First-principles data

In experiments on SiC (24-layer polytype, R3m), the volume is 10.37 Å³/atom (diffraction). With MACE-MPA-0 (machine-learned potential), we obtain for SiC (space group R-3m) a volume of 11.0 Å³/atom.